Simulation summary

When Cs2PbCl2At2 (space group I4/mmm, no. 139) (at 6 GPa) is calculated with DFT-HSE06, the calculated band gap is 2.5 eV.
When Ta2Ti2GeSi (space group P4mm) (on the lattice of Zr2Ti2GeSi) is calculated with vdW-DF-cx, the calculated band gap is 0.0 eV.
When WGe2 (space group I4/mmm, no. 139) (+1% strain along the [110] axis, no transverse cell relaxation) is calculated with DFT-HSE06, the calculated band gap is 0.0 eV.
We ran HSE06+D3(BJ) on InSb3STeSe4 (space group Cm, no. 8) and found that its calculated band gap is 0.8 eV.
We ran HSE03 on Co2PdSn4 (space group R-3m, no. 166) (under biaxial strain of +2.25% in the (0001) plane, other dimensions fixed) and found that its calculated band gap is 0.0 eV.
When LaNaO2 (space group R-3m) is calculated with DD-r2SCANH, the calculated band gap is 4.3 eV.
When CrNi2Ag (space group P4/mmm, no. 123) is calculated with N12, the calculated band gap is 0.0 eV.
We ran rVV10 on ScBiSb2Se2Te4 (space group Pm, no. 6) (ε_biax = +1.5% in the (010) plane) and found that its calculated band gap is 0.5 eV.
When CaB2C2 (space group Pnnm) is calculated with DFT-HSE06, the calculated band gap is 0.8 eV.
When PbBr2 (space group Fm-3m, no. 225) is calculated with DFT (LDA), the calculated band gap is 2.5 eV. Experimentally, PbBr2 (Pnma) has a band gap of 4.23 eV (from exciton spectrum).
We ran DFT-PBEsol on chalcopyrite LiInTe2 (ε_biax = +0.8% in the (110) plane) and found that its calculated band gap is 1.5 eV. Experiment gives unstrained LiInTe2 (chalcopyrite, I-42d) a band gap of 1.46 eV.
When ScIrSn (space group F-43m, no. 216) is calculated with WC, the calculated band gap is 0.0 eV.
When TaTiB4 (space group P6/mmm, no. 191) is calculated with PBEsol+DMFT, the calculated band gap is 0.0 eV.
We ran DD-r2SCANH on RbAuO2 (space group Cmcm, no. 63) and found that its calculated band gap is 4.5 eV.
When Ba3Cd3SbAs2H3 (space group R3, no. 146) (in the unit cell of Ba3Mg3SbAs2H3) is calculated with HSEsol, the calculated band gap is 1.7 eV.
When TaPt2Ag (space group P4/mmm, no. 123) (in the unit cell of HfPt2Ag) is calculated with mBEEF, the calculated band gap is 0.0 eV.
When LaYV2O8 (space group I-4m2, no. 119) is calculated with DFT-HSE06, the calculated band gap is 4.5 eV.
When Cs2Li2HfSe4 (space group C222) is calculated with DFT-PBEsol, the calculated band gap is 2.5 eV.
We ran DFT-HSE06 on CuAl2SbSe2 (space group I-4m2, no. 119) (in the unit cell of CuAl2AsSe2) and found that its calculated band gap is 1.3 eV.
We ran DFT (LDA) on In3Ga5P2As6 (space group R3m, no. 160) (ε_biax = -0.8% in the (0001) plane) and found that its calculated band gap is 0.0 eV.
We ran DFT-HSE06 on BeZn2Se3 (space group P3m1) and found that its calculated band gap is 3.0 eV.
We ran Hartree-Fock+SOC on HgZnSn2Sb4 (space group I-4, no. 82) (at 4.5 GPa) and found that its calculated band gap is 5.1 eV.
When ordered Ga0.5Al0.5N (space group R3m, no. 160) (at 2 GPa) is calculated with DFT-r2SCAN, the calculated band gap is 3.3 eV.
We ran optB88-vdW on SrZnSn (space group P63/mmc, no. 194) and found that its calculated band gap is 0.0 eV.
When NaRhO2 (space group R3m, no. 160) is calculated with DFT-r2SCAN, the calculated band gap is 1.6 eV. As measured, NaRhO2 (R-3m) has a band gap of 1.8 eV (298 K, UV-vis diffuse reflectance).
We ran DFT-PBEsol on BeHg2Te3 (space group Cmc21, no. 36) and found that its calculated band gap is 0.4 eV.
We ran DFT-PBEsol on NaAlAsH (space group P63mc, no. 186) (at 6 GPa) and found that its calculated band gap is 1.7 eV.
We ran HSE06+D3(BJ) on SnZr3SSe7 (space group P3m1, no. 156) and found that its calculated band gap is 0.8 eV.
We ran vdW-DF-cx on MgY2GeN4 (space group I-42m) and found that its calculated band gap is 1.1 eV.
When Co2Sn2Ge (space group P-3m1, no. 164) (in the unit cell of Co2Al2Ge) is calculated with DFT-HSE06, the calculated band gap is 0.0 eV.
We ran DFT-r2SCAN on Ag2CdVTe4 (space group I-42m, no. 121) and found that its calculated band gap is 0.0 eV.
We ran vdW-DF3-opt2 on Ba2PdO4 (space group Cmmm, no. 65) (remark: doubtful: the gap is so narrow that the bands may be crossed or inverted) and found that its calculated band gap is 0.0 eV.